Simulation summary

DFT-PBEsol gives LaPb2 (space group I41/amd) a theoretical E_g of 0.00 eV.

hybrid DFT (HSE06) predicts that LaGeNO₂ (space group Imma, #74) has a theoretical E_g of 2.17 eV.

DFT-PBEsol gives AlB₃Sb₄ (space group R3m, #160) a DOS within ~0.2 eV of E_F of 0.148 states/eV per atom.

LAK gives Al₃Ga₅As₈ (space group P3m1, #156) a theoretical direct gap E_g,dir of 1.610 eV.

PBEsol+D3(BJ) predicts that In3AlSb4 (space group Amm2) (remark: doubtful: it includes the strain energy of another functional's geometry) has an enthalpy of formation of 0.01 eV/atom.

TASK gives CaKSb (space group P4/nmm, #129) an effective mass of electrons of 0.85 m_e.

Hartree-Fock predicts that PtPb₃S₇Te (space group R3m, #160) has a V/N of 31.2 A^3/atom.

DFT-PBEsol predicts that Zn₂Be₃SeTe₄ (space group R3m, #160) (remark: doubtful) has a total (electronic + ionic) dielectric constant of 9.6.

MACE-MPA-0 (machine-learned potential) gives Cu₃O (space group P6₃22, #182) (on the lattice of Cu3N) (remark: without LO-TO splitting) a highest optical phonon frequency at Γ of 383 cm⁻¹.

HISS gives chalcopyrite AlCuS₂ (remark: without LO-TO splitting) a highest optical phonon frequency at Γ of 455 cm⁻¹. Experiment gives it a highest zone-centre phonon of 446 cm⁻¹ (single crystal, 300 K, Raman scattering).

rVV10 predicts that SnInTe₃ (space group P3̄1m, #162) has a V/N of 35.5 A^3/atom.

HSEsol gives L10 PtNi a magnetization M of 0.74 μ_B/atom. Experiment gives PtNi (disordered, Fm-3m) a saturation moment per atom of 0.25 μB (disordered, vibrating sample magnetometer).

DFT (r2SCAN) predicts that GaIn₂AsSb₂ (space group P4̄m2, #115) (at 4 GPa) has a lowest optical-branch frequency at the BZ center (negative for an imaginary mode) of 31.18 cm⁻¹.

hybrid DFT (HSE06) gives CuSiSbS (space group R3m, #160) (remark: doubtful: it includes the strain energy of another functional's geometry) an enthalpy of formation of -0.25 eV/atom.

DFT (r2SCAN) predicts that Zn₂HgBeMg₂TeS₅ (space group P1, #1) (remark: doubtful) has a hole effective mass m_h* harmonically averaged over directions of 0.859 m_e.

DFT (r2SCAN) gives Rb₂HOCl (space group P2₁/m, #11) a lowest optical-branch frequency at the BZ center (negative for an imaginary mode) of 43.37 cm⁻¹, a ⟨ε_∞⟩ of 2.319 and a directionally averaged long-wavelength refractive index of 1.523.

r2SCAN0 gives GaZn₂LiS₄ (space group I4̄2m, #121) (at 10 GPa) a theoretical direct gap E_g,dir of 5.098 eV.

DFT (r2SCAN) gives K₂CsI₃ (space group P3̄m1, #164) (remark: without LO-TO splitting) a highest optical phonon frequency at Γ of 125 cm⁻¹.

MACE-MPA-0 (machine-learned potential) gives Ru₃V (space group P6₃/mmc, #194) an enthalpy of formation of -0.13 eV/atom.

SevenNet-0 (machine-learned potential) gives Fe₃As₂ (space group P3̄m1, #164) (on the lattice of Ru3As2) (remark: without LO-TO splitting) a highest optical phonon frequency at Γ of 211 cm⁻¹.

SevenNet-0+D3(BJ) (machine-learned potential) gives CaZnOTe (space group P63mc) an elastic constant C44 of 24.24 GPa, a ν_H of 0.333, a polycrystalline P-wave velocity of 4.207 km/s, a polycrystalline transverse sound velocity of 2.106 km/s and an elastic Debye temperature θ_D of 254.3 K.

OFR2 predicts that Ga₂AuZr (space group P4/mmm, #123) has a DOS within ~0.2 eV of E_F of 0.353 states/eV per atom and a ⟨v_F⟩ of 6.516 10⁵ m/s.

DFT (r2SCAN) gives AlBNP (space group Pmc2₁, #26) (+3% biaxial strain in the (100) plane) a lowest optical-branch frequency at the BZ center (negative for an imaginary mode) of 178.8 cm⁻¹, an average lattice thermal conductivity at 300 K of 52.49 W/mK and an isotopically pure lattice thermal conductivity κ_pure at 300 K, averaged over x, y and z of 52.98 W/mK.

DFT-PBEsol predicts that InNi₂Ag (space group P6₃/mmc, #194) has a lowest optical-branch frequency at the BZ center (negative for an imaginary mode) of 70.63 cm⁻¹, a ρ_ph(300 K) in the ab plane of 13.54 μΩ·cm, a c-axis resistivity due to electron-phonon scattering at 300 K of 12.09 μΩ·cm, a dimensionless electron–phonon coupling λ_el-ph of 0.312 and a mean free path l_e of conduction electrons at 300 K of 8.277 nm.